Computed values

When Zr2TiZn (P42/mmc, #131) is calculated with PET-MAD-S 1.6 (machine-learned potential) (remark: without LO-TO splitting), the top zone-centre optical mode is 243 1/cm.
We ran MACE-MPA-0 (machine-learned potential) on Zr2NbAu (P4/mmm, #123) (remark: without LO-TO splitting) and found that its top zone-centre optical mode is 160 1/cm.
We ran DFT-PBEsol on Ge3Si6C (Cm, #8) (uniaxial strain ∥ [001]: -3%) (remark: without LO-TO splitting) and found that its top zone-centre optical mode is 654 1/cm.
When Ba2CuAuO4 (C2/m, #12) is calculated with SevenNet-l3i5 (machine-learned potential) (remark: without LO-TO splitting), the top zone-centre optical mode is 547 1/cm.
We ran DFT-r2SCAN on ScIrCu (Cmcm, #63) (remark: without LO-TO splitting) and found that its top zone-centre optical mode is 257 1/cm.
We ran DFT-HSE06 on WPt2Cu (P4/mmm) (+1.5% biaxial strain in the (100) plane) (remark: without LO-TO splitting) and found that its top zone-centre optical mode is 197 1/cm.
We ran DFT-PBEsol on Ag2CdSe4 (I41/a, #88) (remark: without LO-TO splitting) and found that its top zone-centre optical mode is 243 1/cm.
We ran PET-OMat-S (machine-learned potential) on ZrPt2O6 (P-31m, #162) (remark: without LO-TO splitting) and found that its top zone-centre optical mode is 702 1/cm.
When In4Al4NAs7 (R3m, #160) (P = 1 GPa) is calculated with MACE-MPA-0+D3(BJ) (machine-learned potential) (remark: without LO-TO splitting), the top zone-centre optical mode is 684 1/cm.
We ran DFT-PBEsol on CrB3 (R-3m, #166) (remark: without LO-TO splitting) and found that its top zone-centre optical mode is 1007 1/cm.
We ran DFT-PBEsol on RbAuS (Cmcm, #63) (remark: without LO-TO splitting) and found that its top zone-centre optical mode is 329 1/cm.
We ran DFT-PBEsol on Zr4TiGa (P4/mmm, #123) (remark: without LO-TO splitting) and found that its top zone-centre optical mode is 223 1/cm.
We ran DFT-HSE06 on WNbC2 (Pmm2, #25) (remark: without LO-TO splitting) and found that its top zone-centre optical mode is 652 1/cm.
In experiments on unstrained CaO (Fm-3m), the highest zone-centre phonon is 311 cm⁻¹. We ran DFT-r2SCAN on rock-salt CaO (uniaxial strain ∥ [110]: -0.8%) (remark: without LO-TO splitting) and found that its top zone-centre optical mode is 292 1/cm.
When wurtzite CdSe (P63mc, #186) (biaxially strained by -2% in the (10-10) plane) is calculated with HSEsol (remark: without LO-TO splitting), the top zone-centre optical mode is 198 1/cm.
We ran DFT-r2SCAN on AlB2-type ScB2 (P6/mmm) (-1.6% biaxial strain in the (0001) plane) (remark: without LO-TO splitting) and found that its top zone-centre optical mode is 816 1/cm.
When MgZn2Se3 (P3m1, #156) is calculated with DFT (LDA) (remark: without LO-TO splitting), the top zone-centre optical mode is 320 1/cm.
We ran DFT-r2SCAN on GaO (Immm, #71) (P = 8 GPa) (remark: without LO-TO splitting) and found that its top zone-centre optical mode is 632 1/cm.
We ran DFT-r2SCAN on CuZn2GaTe4 (I-42m) (-0.8% biaxial strain in the (100) plane) (remark: without LO-TO splitting) and found that its top zone-centre optical mode is 202 1/cm.
When Ti4Bi2Sb5As (Amm2, #38) ((010) in-plane biaxial strain of +2.4%, no out-of-plane cell relaxation) is calculated with PET-OMat-S (machine-learned potential) (remark: without LO-TO splitting), the top zone-centre optical mode is 227 1/cm.
When K2LiYI6 (Fm-3m, #225) is calculated with DFT-HSE06 (remark: without LO-TO splitting), the top zone-centre optical mode is 192 1/cm.
When ordered ZnSe0.625Te0.375 (P3m1, #156) is calculated with DFT-PBEsol (remark: without LO-TO splitting), the top zone-centre optical mode is 238 1/cm.
We ran PET-OMat-S (machine-learned potential) on Ti2CrN (R-3m, #166) (remark: without LO-TO splitting) and found that its top zone-centre optical mode is 571 1/cm.
We ran DFT-HSE06 on Ag2CdZrS4 (I-42m) (-1.5% biaxial strain in the (100) plane, other dimensions held) (remark: without LO-TO splitting) and found that its top zone-centre optical mode is 374 1/cm.
We ran MACE-MPA-0 (machine-learned potential) on Sr5Al (R32, #155) (remark: without LO-TO splitting) and found that its top zone-centre optical mode is 128 1/cm.
When NbW2Mo9 (Immm, #71) ((010) in-plane biaxial strain of +1.5%, no out-of-plane cell relaxation) is calculated with PET-OMat-S (machine-learned potential) (remark: without LO-TO splitting), the top zone-centre optical mode is 242 1/cm.
We ran HSE12 on VPd (Pmma, #51) (under uniaxial strain of +1.5% in the [100] direction, other dimensions fixed) (remark: without LO-TO splitting) and found that its top zone-centre optical mode is 215 1/cm.
When Tl2Au2Se3S (Amm2, #38) (uniaxial strain ∥ [010]: +1.2%) is calculated with MACE-MPA-0 (machine-learned potential) (remark: without LO-TO splitting), the top zone-centre optical mode is 291 1/cm.
We ran DFT-r2SCAN on Sr2AsCl (R-3m, #166) (biaxially strained by +2% in the (0001) plane) (remark: without LO-TO splitting) and found that its top zone-centre optical mode is 160 1/cm.
We ran HSE03 on ScAl2 (P6/mmm) (remark: without LO-TO splitting) and found that its top zone-centre optical mode is 369 1/cm.
We ran PBEsol+D3(BJ) on CNH6F (R3m) (+1.5% biaxial strain in the (0001) plane) (remark: without LO-TO splitting) and found that its top zone-centre optical mode is 3013 1/cm.
We ran DFT-r2SCAN on CaGaAlS4 (P4/nbm, #125) (using the SrGaAlS4 cell parameters) (remark: without LO-TO splitting) and found that its top zone-centre optical mode is 490 1/cm.